{"compound": "TiTe5", "space_group": "Cmcm", "method": "HSE06+D3(BJ)", "calculated band gap E_g [eV]": 0.00}
{"compound": "TaCu", "space_group": "P4/nmm", "method": "HSE03", "calculated band gap E_g [eV]": 0.00}
{"compound": "Ru₆Ta₃Mo₃Ni₄", "space_group": "No. 42", "method": "r²SCAN+rVV10", "calculated band gap E_g [eV]": 0.00}
{"compound": "Ti2VC", "space_group": "P63/mmc", "method": "hybrid DFT (HSE06)", "calculated band gap E_g [eV]": 0.00}
{"compound": "Bi2SnO5", "space_group": "Cmc21", "method": "DFT (PBEsol)", "calculated band gap E_g [eV]": 1.57}
{"compound": "V₃CrAl₂C₂", "space_group": "No. 156", "system": "(11-20)-oriented surface, t_film = 7.2 Å", "method": "DFT (r2SCAN)", "calculated band gap E_g [eV]": 0.00}
{"compound": "wurtzite CdSe", "space_group": "No. 186", "system": "(10-10)-oriented surface, t_film = 11.2 Å", "method": "HSE06@PBE", "calculated band gap E_g [eV]": 1.90, "experiment": "bulk CdSe (hexagonal, P63mc): band gap 1.7 eV"}
{"compound": "AuBi", "space_group": "No. 225", "system": "(110)-oriented surface, t_film = 14.4 Å", "method": "DFT (PBEsol)", "calculated band gap E_g [eV]": 0.00}
{"compound": "SnGe₄SSe₄", "space_group": "No. 8", "method": "DFT (r2SCAN)", "calculated band gap E_g [eV]": 0.15}
{"compound": "Rb₂TeCl₆", "space_group": "No. 87", "system": "(101)-oriented surface, t_film = 17.7 Å", "method": "hybrid DFT (HSE06)", "calculated band gap E_g [eV]": 3.55, "experiment": "bulk Rb2TeCl6 (Fm-3m): optical gap 2.38 eV (300 K, diffuse reflectance)"}
{"compound": "Sc₃Ru₂NiSn₃", "system": "(10-10)-cut slab, thickness t ≈ 13 Å (ordered-cell indices), Hf substitution at the outermost Sc sites", "method": "DFT (r2SCAN)", "calculated band gap E_g [eV]": 0.00}
{"compound": "LaCuS₂", "space_group": "No. 156", "system": "(11-20)-oriented surface, t_film = 8.1 Å", "method": "DFT (LDA)", "calculated band gap E_g [eV]": 1.51}
{"compound": "Cs₂Pd₃S₄", "space_group": "No. 69", "system": "(110)-oriented surface, t_film = 5.4 Å", "method": "hybrid DFT (HSE06)", "calculated band gap E_g [eV]": 0.92}
{"compound": "Fe₇Co₂", "space_group": "No. 164", "system": "(0001)-oriented surface, t_film = 7.3 Å", "method": "hybrid DFT (HSE06)", "calculated band gap E_g [eV]": 0.00}
{"compound": "RbK₂H₂F", "space_group": "No. 139", "system": "(100)-oriented surface, t_film = 7.9 Å", "method": "DFT (r2SCAN)", "calculated band gap E_g [eV]": 2.89}
{"compound": "MgSc₅N₆", "space_group": "No. 12", "method": "hybrid DFT (HSE06)", "calculated band gap E_g [eV]": 0.00}